r2SCAN meta-GGA predicts that 6H-Ba₃Cr₂MoO₉ has a theoretical least direct gap of 1.18 eV. HSE06 hybrid DFT predicts that CdZn₂S₃ in Cc has a theoretical least direct gap of 2.82 eV and a theoretical band gap with spin-orbit coupling of 2.80 eV. r2SCAN meta-GGA gives Ba₃As₂O₆ in R-3m (spin polarisation off) a theoretical least direct gap of 3.40 eV. HSE06 hybrid DFT gives Mg2ZnS3 in Cc a theoretical least direct gap of 4.10 eV. r2SCAN meta-GGA predicts that HgSb₂O₆ in P-31m has a theoretical least direct gap of 1.85 eV. r2SCAN meta-GGA gives Cu₂MgIn₂S₅ in Cm a theoretical least direct gap of 0.42 eV. HSE06 hybrid DFT predicts that BeGeN₂ in Pna2₁ has a theoretical least direct gap of 5.06 eV. As measured, BeGeN2 (Pmc21) has a band gap of 4.9 eV (powder, diffuse reflectance). HSE06 hybrid DFT gives HgSO₄ in Pmn2₁ a theoretical least direct gap of 3.72 eV and a theoretical band gap with spin-orbit coupling of 3.13 eV. Experimentally, HgSO4 (Pmn21) has a band gap of 4.13 eV (298 K, UV-Vis-NIR transmittance). HSE06 hybrid DFT gives SnSi₂O₆ in C2/c a theoretical least direct gap of 5.38 eV. HSE06 hybrid DFT predicts that Na₅BrCl₄ in R-3m has a theoretical least direct gap of 5.53 eV. HSE06 hybrid DFT gives delafossite AgInO2 in R-3m a theoretical least direct gap of 2.53 eV and a theoretical band gap with spin-orbit coupling of 1.61 eV. Experiment gives AgInO2 (R-3m) a smallest direct gap of 3.0 eV (3-layer polytype, powder, diffuse reflectance) and a band gap of 1.9 eV (α, delafossite). HSE06 hybrid DFT predicts that LiCaSb in Pnma has a theoretical least direct gap of 1.22 eV and a theoretical band gap with spin-orbit coupling of 1.06 eV. HSE06 hybrid DFT predicts that MgIn2O4 in Imma has a theoretical least direct gap of 3.01 eV and a theoretical band gap with spin-orbit coupling of 3.01 eV. HSE06 hybrid DFT gives LiCaGaN₂ in P2₁/c a theoretical least direct gap of 3.50 eV and a theoretical band gap with spin-orbit coupling of 3.49 eV. HSE06 hybrid DFT gives Ca₃Ga₂S₆ in R-3m a theoretical least direct gap of 1.73 eV. HSE06 hybrid DFT predicts that BaMg₂O₃ in Immm has a theoretical least direct gap of 4.97 eV. HSE06 hybrid DFT predicts that pyrite-type ZnSe₂ has a theoretical least direct gap of 2.01 eV, a theoretical band gap with spin-orbit coupling of 1.65 eV, a density of 5.89 g/cm³ and an energy above competing phases of 137 meV/atom. HSE06 hybrid DFT predicts that Bi₂GeTe₄ in R-3m has a theoretical least direct gap of 0.83 eV and a theoretical band gap with spin-orbit coupling of 0.07 eV. Experimentally, it has a band gap of 0.2 eV (0 K). r2SCANh gives C40 CrSi₂ a theoretical least direct gap of 1.48 eV, a density of 5.24 g/cm³ and an energy above competing phases of 34 meV/atom. Experiment gives it a smallest direct gap of 0.67 eV (optical absorption) and a density of 4980 kg/m³ (hexagonal). HSE06 hybrid DFT gives KBiW₂O₈ in C2/c a theoretical least direct gap of 3.98 eV and a theoretical band gap with spin-orbit coupling of 3.56 eV. HSE06 hybrid DFT gives Te₂O₅ in P2₁ a theoretical least direct gap of 3.54 eV and a theoretical band gap with spin-orbit coupling of 3.28 eV. HSE06 hybrid DFT gives Ag2HgSnSe2S2 in C2 a theoretical least direct gap of 0.75 eV. HSE06 hybrid DFT gives FeGeAsO₆ in P-31c a theoretical least direct gap of 3.52 eV, a density of 5.74 g/cm³ and an energy above competing phases of 50 meV/atom. HSE06 hybrid DFT gives MgHgSeS in R3m a theoretical least direct gap of 1.24 eV. r2SCAN meta-GGA gives BaSi₂O₅ in Pnma a theoretical least direct gap of 5.67 eV. HSE06 hybrid DFT predicts that Ba4Mo3O10 in P21 has a theoretical least direct gap of 1.28 eV, a density of 6.36 g/cm³ and an energy above competing phases of 41 meV/atom. HSE06 hybrid DFT gives orthorhombic perovskite PrInO₃ (remark: 4f levels left out) a theoretical least direct gap of 4.24 eV. HSE06 hybrid DFT gives α-TeO₂ a theoretical least direct gap of 4.22 eV. Measurements on it find a smallest direct gap of 3.79 eV (alpha-TeO2 (paratellurite), powder, diffuse reflectance spectroscopy). HSE06 hybrid DFT predicts that pyrochlore Lu2Ti2O7 in Fd-3m has a theoretical least direct gap of 4.36 eV. HSE06 hybrid DFT predicts that Pb₃Ti₂O₇ in I4/mmm has a theoretical least direct gap of 3.06 eV. HSE06 hybrid DFT predicts that RbUBr₆ in R-3 has a theoretical least direct gap of 2.86 eV and a theoretical band gap with spin-orbit coupling of 2.64 eV. HSE06 hybrid DFT gives NiCr2S4 in C2/m a theoretical least direct gap of 1.65 eV.